Formula; Symmetry; Case; Method; Theoretical lowest direct bandgap [eV]; experiment
CdI2-type magnesium iodide; -; atomically thin sheet, 1 ML; PBE+D3; 4.075; -
(111) diamond cubic silicon surface; No. 227; H-passivated thin film, t = 19.0 Å; HSE06; 2.329; bulk Si (Fd-3m): smallest direct gap = 3.4 eV (298 K, at Γ)
GeAsSe; Pnna; sheet, 1 layer; HSEsol; 2.787; -
(112̄0) rhombohedral Al₂PAs surface; No. 160; 9.9 Å slab; LDA; 1.208; -
InGaAs2; Cm; (010) surface, 4.1 Å film; PBE; 1.921; Ga0.5In0.5As (alloy, F-43m): band gap = 0.72 eV (polycrystal, 300 K, direct, n = 5e16 to 2.5e18 cm-3, photoconductivity)
rhombohedral indium gallium oxide (InGaO₃); No. 148; (101̄1) face, 8.6 Å slab; HSE06@PBE; 2.784; bulk InGaO3 (β-Ga2O3 type, C2/m): band gap = 3.3 eV (approximate)
tetragonal tungsten(VI) oxide; No. 130; -; vdW-DF-cx; 1.047; WO3 (P21/c): smallest direct gap = 3.5 eV (direct optical gap, photoelectrochemical)
tetragonal barium lanthanum gallium oxide (BaLaGaO₄); No. 107; (100) face, 7.9 Å slab; optB88-vdW; 2.046; -
InGa2N3; Cmc21; (100) surface, 15.0 Å film; PBE; 1.070; -
monoclinic ZrSnSSe₃; No. 8; -; LDA; 0.504; -
MgZn3O4; Cm; (010) surface, 4.9 Å film; PBE0@PBE; 4.411; Mg0.25Zn0.75O (alloy, wurtzite, P63mc): band gap = 3.8 eV (film, 300 K, optical absorption)
orthorhombic magnesium zinc telluride (MgZn₂Te₃); No. 44; (100) face, 8.7 Å slab; r2SCAN; 2.614; -
(001) NaCl-type cesium iodide surface; -; 3.8 Å slab; HSE06; 4.734; bulk CsI (Pm-3m): band gap = 6.0 eV
(100) tetragonal BaCdAsF surface; No. 129; 4.4 Å slab; r2SCAN; 1.090; -
rhombohedral strontium cadmium fluoride (SrCdF₄); No. 166; (112̄0) face, 7.9 Å slab; HSE06@PBE; 6.422; -
(010) wolframite indium tantalate surface; No. 13; 5.8 Å slab; HSE06@PBE; 4.714; -
RbAuS; Cmcm; (100) surface, 16.5 Å film; HSE06; 2.860; -
trigonal Ga₂TeSe; No. 164; -; PBE+D4; 0.303; GaTe0.5Se0.5 (alloy, monoclinic, C2/m): band gap = 1.8 eV (nanostructure, photoluminescence)
orthorhombic strontium arsenide (Sr₃As₄); No. 43; -; HSE06@PBE; 1.328; -
monoclinic tungsten molybdenum telluride (WMoTe₄); No. 12; atomically thin sheet, thickness of 2 layers; optB88-vdW; 0.936; -
(001) rock-salt lead(II) telluride surface; -; 19.3 Å slab; SCAN; 1.071; bulk PbTe (rocksalt, Fm-3m): smallest direct gap = 0.32 eV (300 K)
trigonal beryllium magnesium oxide (BeMgO₂); No. 156; (112̄0) face, 9.1 Å slab; r2SCAN; 4.141; -
Cs2SnCl6; Fm-3m; -; revPBE; 2.606; band gap = 3.9 eV (vacancy-ordered double perovskite)
monoclinic WSSe; No. 8; atomically thin sheet, thickness of 2 layers; HSE06@PBE; 2.039; WSSe (alloy, P63/mmc): optical gap = 1.77 eV (1 layer, micro-photoluminescence peak)
Ga₅As₂Sb₃; -; (100)-oriented film, ≈8-Å-thick layer, film plane {110} in the underlying cubic frame; HSE06; 1.353; -
(100) monoclinic Lu₄S₅O surface; No. 5; 14.7 Å slab; PBEsol; 2.438; -
trigonal Hf₃S₃Te₂Se; No. 157; -; r2SCAN; 1.141; -
rhombohedral sodium bismuth sulfide; No. 166; -; HSE06@PBE; 2.239; NaBiS2 (alloy, Fm-3m): band gap = 1.4 eV (nanostructure, optical absorption)
(112̄0) hexagonal Ca₂Cl₃Br surface; No. 187; 4.7 Å slab; PBEsol; 4.732; -
monoclinic copper diphosphide; No. 14; -; PBE+D3(BJ); 0.855; -
Lu2In3N5; Immm; -; optB88-vdW; 0.265; -
rhombohedral cadmium(II) chloride; No. 166; atomically thin sheet, thickness of 2 layers; LDA (VWN); 3.504; bulk CdCl2 (R-3m): band gap = 6.4 eV (single crystal, near-normal-incidence reflectance)